Within DFT-PBE, the Ca-Au-Bi compound Ca₂AuBi (space group Cmcm) is found to have an enthalpy of formation of -0.78 eV/atom.
Within r2SCAN+U, cobalt tantalum fluoride (CoTaF₆) (space group Fm3̄m) is found to have a density of 4.42 g/cm³ and an E_hull (compound itself excluded from the hull) of 111 meV/atom.
CsK2As7 (space group R3) was studied in DFT-r2SCAN, where its enthalpy of formation equals -0.43 eV/atom.
the Ba-Ni compound Ba₈Ni (space group P6̄m2) was studied in DFT-r2SCAN, where its enthalpy of formation equals -0.01 eV/atom.
Within DFT-HSE06, Mg3CdS4 (space group P-43m) is found to have a calculated Eg of 3.81 eV.
rubidium silver iron chloride (Rb₂AgFeCl₆) (space group I4/m) was studied in r2SCAN+rVV10, where its density equals 3.57 g/cm³, its E_hull (compound itself excluded from the hull) equals -25 meV/atom and its atomization energy per atom equals 3.35 eV/atom.
thallium copper manganese telluride (TlCuMn₂Te₃) (space group Amm2) was studied in r2SCAN+rVV10, where its average volume per atom equals 27.0 A^3/atom.
Within r2SCAN linear response, MnYAsO (space group P4/nmm) is found to have a paramagnetic Curie temperature θp from linear-response theory of -3088 K.
ytterbium gold arsenide (YbAuAs) (space group P6̄2m) was studied in DFT-r2SCAN, where its incompressibility equals 84 GPa.
Within DFT-r2SCAN, rubidium manganese selenide (Rb₂MnSe₄) (space group I4̄2d) is found to have an enthalpy of formation of -0.93 eV/atom.
the Nb-Ir compound NbIr (space group Pmma) was studied in DFT-r2SCAN, where its average volume per atom equals 15.9 A^3/atom. Experimentally, NbIr (P4/mmm) has a volume of 15.65 Å³/atom (diffraction).
ZnSi₂S₅ (space group C222) was studied in DFT-r2SCAN, where its calculated lowest direct bandgap equals 3.55 eV.
Within DFT-HSE06, sodium bismuth oxide (Na₃BiO₄) (space group P2/c) is found to have an average volume per atom of 13.0 A^3/atom. Measurements on it find a volume of 13.08 Å³/atom (diffraction).
α-GeTe (space group R3m) was studied in r2SCAN+rVV10, where its magnetization M equals 0.00 μB per atom.
Within HSE06+D3, vanadium fluoride (VF₃) (space group R3̄c) is found to have a calculated Eg of 3.07 eV.
Tm2TeO6 (space group P321) was studied in r2SCAN+rVV10, where its incompressibility equals 146 GPa.
Within DFT-PBE, beryllium fluoride (BeF₂) (space group F4̄3m) is found to have an enthalpy of formation of -3.21 eV/atom. In experiments on BeF2 (phase not stated), the formation enthalpy is -1027 kJ/mol (298 K).
Within r2SCAN+rVV10, ordered CsI₀.₈Br₀.₂ (space group P4/m) is found to have a density of 4.61 g/cm³, an E_hull (compound itself excluded from the hull) of 6 meV/atom and an atomization energy per atom of 2.97 eV/atom.
Ru2Rh3 (space group P-3m1) was studied in DFT-r2SCAN, where its incompressibility equals 302 GPa.
Within r2SCAN+rVV10, AgBa₂BSe₄ (space group Fddd) is found to have a calculated Eg of 2.24 eV.
sodium chromium oxide (Na₃CrO₄) (space group I4̄2m) was studied in r2SCAN+rVV10 (remark: the magnetic order is undecided), where its magnetization M equals 0.12 μB per atom.
Within r2SCAN+rVV10, CsCdAs (space group P-6m2) is found to have an average volume per atom of 34.2 A^3/atom.
barium nitride (Ba₂N) (space group R3̄m) was studied in linear response in PBEsol, where its EPC constant λ equals 0.54.
thallium chromium sulfide (TlCrS₂) (space group R3m) was studied in DFT-HSE06, where its calculated Eg equals 0.40 eV.